[AM05] hexagonal-diamond Ge (space group P63/mmc): volume = 23 Å³/atom [measured: Ge (Fd-3m): volume = 22.64 Å³/atom (298 K, diffraction)]
[PBE+D3(BJ)] cubic Mg2Sn, under an applied pressure of 4.5 GPa: volume = 23 Å³/atom [measured: Mg2Sn (Fm-3m) at ambient pressure: volume = 25.73 Å³/atom (diffraction)]
[PBEsol] Cu (space group Fm-3m): volume = 11 Å³/atom [measured: volume = 11.49 Å³/atom (180 K, diffraction)]
[PET-OMat-S (machine-learned potential)] MnFe2Ni9 (space group Cmmm), -1.5% biaxial strain in the (001) plane: volume = 11 Å³/atom